DFT results

At the DFT-PBEsol level, BeO (P42/mnm) shows a unit-cell parameter a of 4.614 Å, a length of lattice vector c of 2.690 Å, a ρ of 2.901 g/cm^3, a mean distance to the closest neighbouring atom of 1.618 Å, a shortest Be nearest-neighbour distance of 1.618 Å and a distance from Be to its farthest first-shell neighbor of 1.673 Å. Experiment gives it a = 4.75, c = 2.47 Å (diffraction) and a density of 2.69 g/cm³ (β, tetragonal, theoretical density, high-temperature phase).